Computed values

cubic ScPt(110)/cubic BeSe(110) stack
functional: r²SCAN+rVV10
d_min (film–substrate): 2.37 angstrom
interfacial dipole: -0.382 eV

CaBi2 [Cmcm]
functional: r²SCAN+rVV10
atomic volume: 30.6 Å³/atom
expt.: volume 30.82 Å³/atom (diffraction)

rhombohedral CaK₂O₆Se₂ [R3̄m]
functional: r²SCAN+rVV10
bulk elastic modulus: 48 GPa

monolayer ZrNCl on TiN(100)
functional: r²SCAN+rVV10 with HSE06 band edges
remark: this method failed a lab check: a barrier's change between two contacts, against spectra
Schottky barrier height for electrons: -0.0135 eV
Schottky barrier height for holes: 2.89 eV

Fm-3m Al(111) on P212121 As2O5(101)
functional: r²SCAN+rVV10
d_min (film–substrate): 1.76 angstrom
interfacial dipole: -1.38 eV

baddeleyite-type ZrO₂(1̄11) with a Zn(0001) overlayer
functional: r²SCAN+rVV10
remark: this method failed a lab check: a work of adhesion's change between two substrates
work of separation: 0.630 J/m2
W_adh (upper limit 2 × metal surface energy): 0.634 J/m2
wetting angle: 84.3 °

Tc gate on ZrO₂
functional: r2SCAN meta-GGA
remark: a learned potential made the glass; this method failed a lab check: effective work function on HfO₂
effective work function: 4.25 eV

SiC(110) (F4̄3m)/trigonal CaZn₂As₂(101̄1) stack
functional: r²SCAN+rVV10
work of separation: 1.22 J/m2
d_min (film–substrate): 2.00 angstrom
interfacial dipole: 1.50 eV

rhombohedral NiCl₂(0001)/β-Zr₂N₂S(0001) interface
functional: r²SCAN+rVV10 with HSE06 band edges
Ev(NiCl₂) - Ev(Zr₂N₂S): -2.70 eV
Ec(NiCl₂) - Ec(Zr₂N₂S): 0.108 eV

rhombohedral LaAlO₃(011̄2)/cubic C(100) stack
functional: r²SCAN+rVV10
d_min (film–substrate): 1.25 angstrom

monolayer GeSe on NiAl(110)
functional: r²SCAN+rVV10
remark: the sheet didn't stay whole
unrelaxed work of separation W_sep: 1.96 J/m2
out-of-plane spacing between the 2D layer and the electrode: 2.43 angstrom
WF of the contact: 4.90 eV
ΔE_vac on adding the sheet: -0.104 eV

C15 MgCu₂(111)/hexagonal Ti(0001) stack
functional: r²SCAN+rVV10
work of separation: 4.02 J/m2
d_min (film–substrate): 2.60 angstrom
work function of MgCu₂ minus that of Ti: -0.209 eV

AlGaSb₂(001) with an YSi overlayer
functional: r²SCAN with HSE06 band edges
remark: this method failed a lab check: a barrier's change between two contacts on one III–V crystal; this method failed a lab check: a barrier's change between two nitrides or other such compounds on Si or Ge
Schottky barrier height for electrons: 0.349 eV
Schottky barrier height for holes: 0.499 eV

hexagonal Hf(0001)/cubic Sc₃InN(111) stack
functional: r²SCAN+rVV10
work of separation: 4.31 J/m2
d_min (film–substrate): 2.25 angstrom
work function of Hf minus that of Sc₃InN: 0.135 eV

fcc Au(111)/monoclinic AlNbO₄(110)
functional: r²SCAN+rVV10 with HSE06 band edges
remark: this method failed a lab check: a barrier's change between two metals on one substrate
Schottky barrier height for electrons: 1.84 eV
Schottky barrier height for holes: 3.28 eV

NaF(001) with a CuPd(110) overlayer
functional: r²SCAN+rVV10
remark: this method failed a lab check: a work of adhesion's change between two substrates
work of separation: 0.450 J/m2
W_adh (upper limit 2 × metal surface energy): 0.455 J/m2
wetting angle: 140 °

fcc Pt(110)/orthorhombic TiP₂S₆(100) stack
functional: r²SCAN+rVV10
remark: this method failed a lab check: work of separation
work of separation: 1.80 J/m2

bcc Na(100)/rock-salt KF(100) stack
functional: r²SCAN+rVV10
remark: this method failed a lab check: work of separation
work of separation: 0.180 J/m2

cubic TiN(100)/trigonal CaMg₂Bi₂(101̄1) stack
functional: r²SCAN+rVV10
remark: this method failed a lab check: work of separation
work of separation: 0.722 J/m2

fcc Rh(111)/trirutile MgSb₂O₆(101) stack
functional: r²SCAN+rVV10
remark: this method failed a lab check: work of separation
work of separation: 1.28 J/m2

orthorhombic RuB₂(001)/orthorhombic Si₂CN₄(100) stack
functional: r²SCAN+rVV10
remark: this method failed a lab check: work of separation
work of separation: 1.88 J/m2

rhombohedral KPrS₂(0001)/orthorhombic GeS(100) interface
functional: r²SCAN+rVV10 with HSE06 band edges
remark: 4f levels left out
Ev(KPrS₂) - Ev(GeS): 1.08 eV
Ec(KPrS₂) - Ec(GeS): 2.46 eV

hexagonal Hf₃Al₃C₅(0001)/orthorhombic SrZnO₂(100) stack, fit 2
functional: r²SCAN+rVV10
d_min (film–substrate): 1.70 angstrom
interfacial dipole: 0.343 eV

wurtzite-derived Zn₂PN₃(100)/wurtzite-derived Mg₂PN₃(100) interface
functional: r²SCAN+rVV10 with HSE06 band edges
Ev(Zn₂PN₃) - Ev(Mg₂PN₃): 0.365 eV
Ec(Zn₂PN₃) - Ec(Mg₂PN₃): -0.572 eV

WTeS/Mo₀.₂₅W₀.₇₅Te₂ heterobilayer
functional: r²SCAN+rVV10 with HSE06 band edges
Ec(WTeS) - Ec(Mo₀.₂₅W₀.₇₅Te₂): -0.692 eV

hexagonal Ru₂B₃(101̄0)/CsCl-type TmTl(110) stack
functional: r²SCAN+rVV10
work of separation: 3.17 J/m2
d_min (film–substrate): 2.54 angstrom
work function of Ru₂B₃ minus that of TmTl: 1.33 eV

monoclinic Bi₂O₃(010)/fergusonite GdNbO₄(010) interface, fit 2
functional: r²SCAN+rVV10 with HSE06 band edges
remark: 4f levels left out
Ev(Bi₂O₃) - Ev(GdNbO₄): 1.85 eV
Ec(Bi₂O₃) - Ec(GdNbO₄): -0.275 eV

trigonal Fe₄MnTi [P3m1]
functional: r2SCAN meta-GGA
bulk elastic modulus: 96 GPa

orthorhombic Si₂CN₄(100)/rock-salt KI(100) stack
functional: r²SCAN+rVV10
work of separation: 0.274 J/m2
d_min (film–substrate): 2.65 angstrom
interfacial dipole: 0.638 eV

fcc Cu(100)/trirutile Bi₂MgO₆(100) stack
functional: r²SCAN+rVV10
remark: this method failed a lab check: work of separation
work of separation: 2.97 J/m2

rock-salt MgO(100)/hexagonal InGaO₃(112̄0) interface
functional: r²SCAN+rVV10 with HSE06 band edges
Ev(MgO) - Ev(InGaO₃): 0.239 eV
Ec(MgO) - Ec(InGaO₃): 3.63 eV

hexagonal AlN(112̄0)/orthorhombic MgSiN₂(010) interface
functional: r²SCAN+rVV10 with HSE06 band edges
Ev(AlN) - Ev(MgSiN₂): 0.164 eV
Ec(AlN) - Ec(MgSiN₂): 0.220 eV